crystal & space group & system & measured & functional & remark & result \\
\hline
Co3Mn2HfSb3 & Imm2 & double counting: fixed, bands: r2scan, kelvin: 600, wavelength: 5000 & - & r2SCAN+DMFT at 600 K with no U on the anions and a fixed double counting & - & calculated paramagnetic-state gap in the dynamical mean-field theory calculation of optical properties 0.0 eV; reflectance at a wavelength of 5000 nm from dynamical mean-field theory 72 %; absorption coefficient at a wavelength of 5000 nm from dynamical mean-field theory 15.1 per μm; DMFT optical spectral weight below 0.5 eV relative to band theory 61 %; solar absorptance α_s of a planar surface (DMFT) 51 %; visible light transmittance of a 10 nm metal film (DMFT) 31 % \\
NbSc3N4 & Pm-3m & - & - & DFT-r2SCAN & - & bulk modulus 244 GPa \\
Sc3ON2 & Immm & - & - & DFT-r2SCAN & - & photon-energy span of the optically clear window above the lowest-lying plasmon mode 1.13 eV; bandwidth of hyperbolic dispersion 0.00 eV; chroma in the L*a*b* color space 66; color coordinate L* 48; a* (CIE 1976 L*a*b*) 62; b* value 24 \\
W4N8H7 & R3m & - & - & DFT-r2SCAN & - & plasma frequency anisotropy ω_p,mid/ω_p,max along the principal axes 1; integrated solar absorptance A_sol of an optically flat surface 75 %; visible light transmittance of a film 10 nm thick 62 %; negative of the ratio of the real to the imaginary part of the permittivity at 633 nm 0.00; reflectance at 633 nm 25 %; polarization contrast in reflectance at 633 nm 11 points \\
Ru2Ba3O10 & Cm & - & - & DFT-r2SCAN & - & r2SCAN BTE mean free path Λ_50 at 50% thermal conductivity accumulation at 300 K 16.5 nm; relative weight of four-phonon processes in the scattering of heat-conducting phonons at 300 K (r2SCAN Boltzmann transport) 17.6 % \\
Hf3PbO8 & P2 & - & - & a calculation of effective masses (r2SCAN on HSE06's structure, without spin-orbit coupling) & - & energy separation to the next band at the valence band maximum 0.22 eV \\
bismuth oxide & Cmce & - & Bi2O3 (P21/c): formation enthalpy = -137.8 kcal/mol & DFT-HSE06 & - & E_f -1.06 eV/atom \\
NaGeN & R3m & - & - & HSE06+D3 & - & E_f -0.26 eV/atom \\
Ir2Rh4Pt3Ni3O18 & P3 & - & - & r2SCAN+U with the gap of HSE06, with independent particles & - & imaginary part of the film's refractive index at 365 nm 1.90; film refractive index at 365 nm 2.99 \\
(2 0 1)-oriented Ca4O2F6 surface & Cmmm & - & - & r2SCAN+rVV10 & may be polar & surface formation energy 0.73 J m-2 \\
lithium metavanadate & R3c & - & LiVO3 (C2/c): band gap = 3.1 eV (powder, 295 K, diffuse reflectance) & r2SCANh & - & calculated bandgap energy 3.60 eV \\
PbSr2BaTe4 & Pmmm & - & - & r2SCAN+rVV10 & - & volume 38.0 Å³/atom \\
(2 1 1)-oriented Al2ZnCu12GeS16 surface & I-42m & - & - & DFT-r2SCAN & - & surface formation energy 0.63 J m-2 \\
2H-tungsten ditelluride & - & - & WTe2 (orthorhombic, Pmn21): density = 9.43 g/cm³ (298 K) & r2SCAN+D4 & - & mass per unit volume 9.38 g/cm³; ΔE vs. competing phases 31 meV/atom \\
MnZn3O4 & I-42m & temperature: 300 & - & Boltzmann equation in r2SCAN+U & - & mean phonon Γ/ω at 300 K (r2SCAN+U BTE) 0.81 %; coherence fraction κ_C/κ_L at 300 K (r2SCAN+U, BTE) 1.25 % \\
W3Nb2Ti2Si4N13 & P3m1 & wavelength: 555, thickness: 200 & - & PBEsol, for the best-conducting or the mean polarisation & - & lowest plasmon energy ħω_p (highest-conductivity or averaged polarization) 1.92 eV \\